DFT results

tetragonal LiNa<sub>4</sub>F<sub>5</sub> (space group I4/mmm, tetragonal) ((001)-plane biaxial strain: +1%) was studied in GGA-PBE, where its length of lattice vector a equals 3.305 angstrom, its unit cell dimension c equals 22.70 angstrom, its mass density equals 2.596 g/cm3, its avg. NN distance r<sub>NN</sub> equals 2.214 angstrom, its minimum distance from Li to its nearest neighbors equals 2.094 angstrom and its largest Li–ligand distance in the first coordination shell equals 2.337 angstrom.

chalcopyrite copper gallium diselenide (space group I-42d, tetragonal) (+1.6% biaxial strain in (001), no Poisson relaxation) was studied in GGA-PBEsol, where its average in-plane stress (σ<sub>xx</sub> + σ<sub>yy</sub>)/2 (tensile > 0) equals 2.278 GPa.

tetragonal GaAlSb<sub>2</sub> (space group P-4m2, tetragonal) was studied in GGA-PBEsol (remark: doubtful), where its electron band mass equals 0.03 m_e.

Within DFT-LDA, monoclinic Ti<sub>3</sub>HfGe<sub>2</sub>Si<sub>6</sub> (space group P2, monoclinic) (P = 3 GPa) is found to have a calculated E<sub>gap</sub> of 0.00 eV.

rhombohedral AlFe<sub>3</sub>O<sub>6</sub> (space group R3, rhombohedral) (-1.6% [0001] uniaxial strain) was studied in GGA-PBE, where its calculated E<sub>gap</sub> equals 0.54 eV.

Within r²SCAN, rhombohedral Nb<sub>2</sub>TiZrN<sub>4</sub> (space group R3m, rhombohedral) ((0001)-plane biaxial strain: -1%) is found to have a volume of 10.6 Å^3/atom.

tetragonal RhRe (space group P4/mmm, tetragonal) (+1% [110] uniaxial strain) was studied in GGA-PBE, where its volume equals 14.4 Å^3/atom.

monoclinic Zr<sub>6</sub>CN<sub>5</sub> (space group C2/m, monoclinic) was studied in SevenNet-l3i5 (machine-learned potential), where its volume equals 12.5 Å^3/atom.

tetragonal PtRuMn<sub>6</sub>O<sub>2</sub> (space group P4/mmm, tetragonal) was studied in GGA-PBEsol, where its formation energy equals -0.33 eV/atom.

rhombohedral Al<sub>2</sub>SeS (space group R3m, rhombohedral) (P = 4.5 GPa) was studied in DFT-LDA, where its volume equals 20.3 Å^3/atom.

Within SevenNet-l3i5 (machine-learned potential), orthorhombic SnSiO<sub>4</sub> (space group Cmmm, orthorhombic) ((010)-plane biaxial strain: -1%) (remark: without LO-TO splitting) is found to have a highest-frequency Γ mode without LO–TO splitting of 821 cm⁻¹.

Within GGA-PBEsol, orthorhombic AlW (space group Cmmm, orthorhombic) is found to have a volume of 15.1 Å^3/atom.

Within GGA-PBE, Eu3FeO (space group Pm-3m) (on the lattice of Eu3GaO) (remark: doubtful) is found to have a DOS within ~0.2 eV of E<sub>F</sub> of 2.777 states/eV per atom and a DOS spin polarization near E<sub>F</sub> of 21.50 %.

Within GGA-PBE, hexagonal MnHI (space group P6<sub>3</sub>/mmc, hexagonal) is found to have a net spin moment of 1.66 μ_B/atom.

monoclinic Zn<sub>3</sub>Mg<sub>4</sub>O<sub>7</sub> (space group Cm, monoclinic) (+1.5% [001] uniaxial strain) was studied in GGA-PBEsol, where its volume equals 9.6 Å^3/atom.

Within GGA-PBE, cubic NiMoSi (space group F-43m, cubic) is found to have a Debye temperature Θ<sub>D</sub> from the average sound velocity of 341.5 K.

Within PBEsol+SOC, cubic cesium tin bromide is found to have a calculated E<sub>gap</sub> of 0.15 eV.

Within optB88-vdW, hexagonal NiPdAs (space group P-62m, hexagonal) (+1.2% [11-20] uniaxial strain) is found to have a DOS within ~0.2 eV of E<sub>F</sub> of 0.685 states/eV per atom, a strain energy of 0.505 meV per atom and a σ (uniaxial, tension positive) of 0.944 GPa.

Within SCAN, Sn2GePb (space group P3m1) (-1% uniaxial strain along [0001]) (remark: doubtful) is found to have a strain energy of 0.879 meV per atom.

GaAlP2 (space group R3m) (at 3 GPa) was studied in GGA-PBEsol (remark: without LO-TO splitting), where its highest-frequency Γ mode without LO–TO splitting equals 456 cm⁻¹.

In the lab, Ni3Fe (Pm-3m) at ambient pressure shows a volume of 11.14 Å³/atom (diffraction). Within r²SCAN, L12 Ni3Fe (space group Pm-3m) (at 2.5 GPa) is found to have a volume of 10.7 Å^3/atom.

zincblende cadmium selenide (space group F-43m, cubic) ((111)-plane biaxial strain: -0.75%) was studied in PBE+D4, where its strain energy equals 0.753 meV per atom and its average in-plane stress (σ<sub>xx</sub> + σ<sub>yy</sub>)/2 (tensile > 0) equals -0.609 GPa.

β-gallium(II) sulfide (space group P6<sub>3</sub>/mmc, hexagonal) (-2.25% biaxial strain in (0001), no Poisson relaxation) was studied in PBE+D3(BJ), where its strain energy equals 10.72 meV per atom and its average in-plane stress (σ<sub>xx</sub> + σ<sub>yy</sub>)/2 (tensile > 0) equals -3.499 GPa.

Within PBE0@PBE, HgBe3S3Se (space group P3m1) is found to have a calculated E<sub>gap</sub> of 1.72 eV.

Co2SiGe (space group P4/mmm) (+2% uniaxial strain along [110]) was studied in GGA-PBEsol, where its net spin moment equals 0.28 μ_B/atom.

In experiments on unstrained LiMnO2 (Pmmn), the ordered moment is 3.69 μB (for Mn, 11 K, neutron powder diffraction). Within HSE, triclinic lithium manganese(III) oxide (space group P-1, triclinic) ((001)-plane biaxial strain: -3%) is found to have a maximum spin magnetic moment on a single atom of 3.687 Bohr magnetons.

cubic Pd<sub>12</sub>Fe<sub>10</sub>VC<sub>6</sub> (space group F-43m, cubic) was studied in GGA-PBE, where its maximum spin magnetic moment on a single atom equals 3.210 Bohr magnetons.

Within r²SCAN, tetragonal Pb<sub>3</sub>C<sub>2</sub>Ge (space group I-4m2, tetragonal) (remark: doubtful) is found to have a DOS within ~0.2 eV of E<sub>F</sub> of 0.411 states/eV per atom.

NbCd (space group Pmma) was studied in GGA-PBEsol, where its formation energy equals 0.20 eV/atom.

W2MoO9 (space group P-3m1) (+1% biaxial strain in the (0001) plane) was studied in GGA-PBE, where its strain energy equals 2.364 meV per atom and its average in-plane stress (σ<sub>xx</sub> + σ<sub>yy</sub>)/2 (tensile > 0) equals 2.828 GPa.

Within HSE, hexagonal Sc<sub>2</sub>H<sub>3</sub>P<sub>3</sub>O<sub>9</sub> (space group P6<sub>3</sub>/m, hexagonal) ((0001)-plane biaxial strain: -1.5%) is found to have a calculated E<sub>gap</sub> of 6.71 eV.

Within MACE-MPA-0 (machine-learned potential), trigonal PdFe<sub>5</sub> (space group P-3m1, trigonal) (remark: not the ground state) is found to have a formation energy of 0.15 eV/atom.